Simulation summary

YSc2N3 (space group Immm), uniaxially strained by +1% along [100] by HSEsol => calculated band gap 0.84 eV
ordered Cd0.5Zn0.5Cl2, two-dimensional (2D) nanosheet by r2SCAN+D3(BJ) (remark: doubtful: it includes the strain energy of another functional's geometry) => formation energy -1.31 eV per atom
Ga3PAsSb (space group P3m1) by PET-OMat-S (machine-learned potential) => bulk modulus 55 GPa
Nb2AlC MAX phase (space group P6_3/mmc), under an applied pressure of 6 GPa by PET-MAD-S 1.6 (machine-learned potential) (remark: without LO-TO splitting) => highest zone-center phonon 638 cm⁻¹
PbSnO3 (space group P4mm) by DFT (PBE) => volume 14.5 Å³ per atom; vs experimental value: PbSnO3 (Fd-3m): volume = 15.39 Å³/atom (diffraction)
Pb2HfNbO6 (space group P4/mmm) by DFT (r2SCAN) => formation energy -2.43 eV per atom
ordered In0.5Al0.5N (space group R-3m), +1% equibiaxial strain in (0001), other strain components zero by CHGNet 0.3.0+D3(BJ) (machine-learned potential) => energy relative to the unstrained cell 3.034 meV/atom, mean in-plane stress, positive in tension 4.692 GPa
CdPt2 (space group Fd-3m) by DFT (PBEsol) (remark: doubtful) => density of states within about 0.2 eV of the Fermi level 0.779 states/eV per atom
Ta2Nb3TiC6 (space group Pm), uniaxially strained by -1.2% along [010] by PET-OMat-S (machine-learned potential) => energy relative to the unstrained cell 1.881 meV/atom, uniaxial stress, positive in tension -4.672 GPa
4H-Ge, initialized in the P63/mmc phase by DFT (PBE) => volume 24.2 Å³ per atom; vs experimental value: Ge (Fd-3m): volume = 22.63 Å³/atom (diffraction)
AgAlPt3O8 (space group R3m) by MACE-MPA-0+D3(BJ) (machine-learned potential) => formation energy -0.93 eV per atom
ordered In0.875Ga0.125As (space group Pm), biaxial ε∥ = -2.25%, (001) plane by DFT (r2SCAN) => energy relative to the unstrained cell 11.64 meV/atom, mean in-plane stress, positive in tension -3.067 GPa
Mo3VSe8 (space group Pmm2), [001]–[010] shear strain: +1.5% by GFN1-xTB (tight binding) (remark: doubtful: it relaxed to a cell whose proportions differ from the given one's by over 8%) => calculated band gap 0.00 eV
ZnCdO2 (space group Cm), +2% biaxial strain in the (010) plane, other dimensions held by PET-OMAD-S (machine-learned potential) => energy relative to the unstrained cell 8.673 meV/atom, mean in-plane stress, positive in tension 4.855 GPa
Sc2InN3 (space group P-3m1) by DFT (LDA) => electron effective mass 0.51 electron masses
ordered W0.5Mo0.5SSe (space group Pm), uniaxially strained by +4.5% along [100] by PBE+D3(BJ) => lowest optical phonon at the zone centre (negative if imaginary) 114.3 cm⁻¹, mean electronic relative permittivity 13.78, long-wavelength refractive index (mean over directions) 3.711